DFT results

r2SCAN+rVV10 with HSE06 band edges gives the Ca3BiN(100)/MgO(100) heterojunction a valence offset (film less substrate) of 4.79 eV and a conduction offset (film less substrate) of -1.19 eV.

r2SCAN+rVV10 gives orthorhombic LaInO3 (Pnma) (partner: Ag(001), face: (1 0 0)) a work of adhesion to Ag(001) by r2SCAN+rVV10 of 1.06 J/m².

r2SCAN+rVV10 gives Fm-3m CoSi2(111) on Pm-3m TlBr(110) a shortest distance across of 2.46 Å and an interface dipole of 0.456 eV.

r2SCAN+rVV10 gives tetragonal BaTiO3(110) covered by HgF2(110) a work of separation of 2.01 J/m², a shortest distance across of 1.97 Å and an interface dipole of -0.589 eV.

r2SCAN+rVV10 gives tetragonal GeO2(110) covered by FeAl3Si2(001) a shortest distance across of 1.89 Å and an interface dipole of -0.810 eV.

dielectric-dependent PBE0 predicts that amorphous Y2Zr2O7 on 4H-SiC (remark: a learned potential made the glass) has a calculated insulator gap of 5.72 eV.

DFT-r2SCAN gives MoSi2-type OsAl2 a smallest cell that fits Si(111) within 2% of 205 Å² and a strain at the best simple match to Si(111) of 19.8 %.

r2SCAN+rVV10 predicts that La2Hf2O7(110) covered by Mg(0001) (remark: this method failed a lab check: work of separation) has a work of separation of 0.557 J/m².

HSE06 + spin-orbit coupling predicts that the interface of AlAs with In0.5625Al0.0625Ga0.375P, (001) orientation, at the in-plane lattice constant of GaAs has an electron barrier from the first layer into the second of -0.00124 eV, a hole barrier from the first layer into the second of -0.0583 eV, a calculated first layer's gap of 1.97 eV and a calculated second layer's gap of 1.91 eV.

r2SCAN+rVV10 with HSE06 band edges predicts that the 1L MoSSe (S side down)/NiAl(110) interface (remark: this method failed a lab check: a barrier's change between two contacts, against spectra) has an electron barrier of 0.507 eV and a hole barrier of 1.44 eV.

r2SCAN+rVV10 gives BaCu2O2(001) covered by Cu(100) a shortest distance across of 2.06 Å and an interface dipole of 2.00 eV.

r2SCAN+rVV10 predicts that Pm-3m FeNi3(110) on P21/c HfO2(10-1) (remark: this method failed a lab check: work of separation) has a work of separation of 2.02 J/m².

r2SCAN+rVV10 predicts that Fm-3m ScS(100) on P-3m1 ZrSe2(0001) has a shortest distance across of 2.71 Å and an interface dipole of -2.43 eV.

r2SCAN with HSE06 band edges predicts that Bi3Au on amorphous Al2O3 (remark: a learned potential made the glass; doubtful) has a hole barrier of 3.93 eV.

G0W0@HSE06 predicts that tsumgallite (GaO(OH)) (start: HSE06) has a least direct gap by G0W0 from HSE06 of 6.91 eV and an excess of the least direct gap over the band gap by G0W0 from HSE06 of 0.00 eV. Measurements on GaO(OH) (Pnma) find a band gap of 4.9 eV (nanostructure, UV-vis absorption).

r2SCAN+rVV10 with HSE06 band edges predicts that the BaCu2S2(100)/BaSnO3(100) heterojunction has a valence offset (film less substrate) of 3.02 eV and a conduction offset (film less substrate) of 2.47 eV.